Calculated properties

* silver tetrachloroaurate (AgAuCl4) (#15): HSE06 hybrid DFT calculated band gap 1.84 eV
* Mg24Al15AsN32 (#1): r2SCANh net magnetic moment 0.00 μB/atom
* Ti4N5 (#87): DFT (PBEsol) shear modulus 174 GPa, Young's modulus 423 GPa
* Hf5Ge3B (P63/mcm), no spin: r2SCAN meta-GGA volume 17.2 Å³/atom
* Ba4(CN2)N2 (#62): r2SCAN meta-GGA bulk modulus 40 GPa
* KNaCl2 (R-3m): HSE06 hybrid DFT calculated least direct gap 6.38 eV
* K2Ti3O7 (P21/m): r2SCAN meta-GGA volume 13.3 Å³/atom
* Hg7Cd4 (P-6m2): r2SCAN+rVV10 density 11.93 g/cm³, energy above competing phases 18 meV/atom, cohesive energy 0.95 eV/atom, states at Fermi level 0.27 per eV per atom
* Er5Rh2O12 (#12): r2SCAN meta-GGA bulk modulus 175 GPa
* Mn24Al5 (#217): r2SCAN meta-GGA shear modulus 61 GPa, Young's modulus 144 GPa
* Ag2ZnGeTe4 (#82): r2SCAN+rVV10 bulk modulus 49 GPa
* ordered GeTe0.5S0.5 (#11): r2SCAN+rVV10 bulk modulus 29 GPa
* SnIrSe (#14): HSE06 hybrid DFT calculated least direct gap 1.37 eV, calculated band gap with spin-orbit coupling 0.91 eV
* Mn3Pt5 (#65), (221) face: r2SCAN meta-GGA surface energy 1.78 J/m2
* ZrNb3C4 (#221): r2SCAN meta-GGA volume 11.7 Å³/atom
* ordered ZnSe0.5S0.5 (#115): the study of doping limits (r2SCAN, against HSE06's band edges) n-type doping limit below the conduction-band bottom -0.03 eV, p-type doping limit above the valence-band top -0.41 eV
* K6PdSi2 (#166): r2SCAN meta-GGA density 2.09 g/cm³, energy above competing phases 204 meV/atom, cohesive energy 2.03 eV/atom, states at Fermi level 0.31 per eV per atom
* tungsten sulfoselenide (WSeS) (#164): optB88-vdW exfoliation energy 24.8 meV/Å²
* Mg2Pd3Au (#11), slab: large: RPBE adsorption energy of H by RPBE -0.263 eV, adsorption energy of H less that of CO by RPBE 0.83 eV
* β-gallium(II) telluride: r2SCAN+rVV10 volume 30.4 Å³/atom; vs expt.: GaTe (C2/m): volume = 29.94 Å³/atom (diffraction)
* ordered Hf0.5Ti0.5W2 (#216): r2SCAN meta-GGA density 15.10 g/cm³, cohesive energy 7.23 eV/atom, states at Fermi level 0.36 per eV per atom
* NbRh3Al2 (#164), (11-20) face: the study of adsorption in HSE06+D4 (starting from r2SCAN's structures) adsorption energy of S by HSE06+D4 -2.659 eV
* CaSc2O4 (Cmcm), (131) surface: r2SCAN meta-GGA surface energy 1.28 J/m2
* Ti2Sn3O10 (#35): r2SCAN meta-GGA formation energy -2.42 eV/atom